Simulation summary

When Sn₂SiGeN₄ in Cm is calculated with r2SCAN+D3(BJ), the static k value is 25.5.

When Al₂SiS in I-42d is calculated with DFT-PBEsol, the static k value is 13.5.

We ran DFT-PBEsol on Cu3Sc2InO6 in C2/m and found that its static k value is 12.3.

When KO₃I in P2₁/m is calculated with DFT-PBEsol, the static k value is 7.2. Measurements on KO3I (P21/m) find a static permittivity of 16.9 (monoclinic, at 2 MHz).

When Al₂B₂P₃Sb in R3m is calculated with DFT-PBEsol (remark: doubtful), the static k value is 11.4.

When Na₂GaBO₄ in I-4 is calculated with DFT-PBEsol, the static k value is 9.1.

We ran DFT-PBEsol on LaYSi₂O₇ in C2 and found that its static k value is 10.5.

When Ac₄O₄BrCl₃ in I4mm is calculated with DFT-PBEsol, the static k value is 13.9.

We ran DFT-PBEsol on Li₂B₂SeS₃ in C2 and found that its static k value is 8.3.

When K₂Po in Fm-3m is calculated with DFT-PBEsol, the static k value is 6.7.

We ran DFT-PBEsol on Al3N2As in Cmc21 and found that its static k value is 14.6.

When BaSrW₂O₈ (barium strontium tungsten oxide) in I-4 is calculated with DFT-PBEsol, the static k value is 9.5.

When Pb₂CN₂Br₂ in C2/m is calculated with DFT-PBEsol, the static k value is 23.3.

We ran DFT-PBEsol on BiSbO4 in I41/a and found that its static k value is 34.8. In the lab, BiSbO4 (C2/c) shows a static permittivity of 19.3 (powder, microwave dielectric measurement).

When Ba₂H₂BrCl₃ in Pm is calculated with DFT-PBEsol, the static k value is 8.7.

When Sr₅N₂SeS in Cm is calculated with DFT-PBEsol (remark: doubtful), the static k value is 18.3.

When ScInAl2N4 in R-3m is calculated with DFT-PBEsol, the static k value is 30.0.

When K₂HfH₄F₂ in Amm2 is calculated with DFT-PBEsol, the static k value is 7.1.

When K₂SBr₆ in Fm-3m is calculated with DFT-PBEsol, the static k value is 12.7.

When ZnSnWO6 in P-31c is calculated with DFT-PBEsol, the static k value is 28.1.

We ran DFT-PBEsol on PbBiSbO6 in P312 (remark: doubtful) and found that its static k value is 18.2.

We ran DFT-PBEsol on RbHgBr₃ (rubidium mercury bromide) in C2/m and found that its static k value is 7.5.

When CdHgZn2S3Se in Cm is calculated with DFT-PBEsol (remark: doubtful), the static k value is 11.7.

When Mg₄SeSTe₂ in I-4 is calculated with DFT-PBEsol, the static k value is 7.7.